crystal, space group, functional, result, measured
ilmenite-type MgGeO3, R-3, DFT-r2SCAN, bulk modulus 188 GPa, bulk modulus 187 GPa (ilmenite)
HfP2Se7, C2, r²SCAN+rVV10, crystal density 4.32 g/cm3; ΔE vs. competing phases 44 meV atom⁻¹; cohesion energy 3.74 eV/atom, -
HfNb2O5, P-1, DFT-r2SCAN, formation energy from the elements -2.98 eV/atom, -
La2Nb6W3Te3O36, P-3m1, DFT-r2SCAN, bulk modulus 95 GPa, -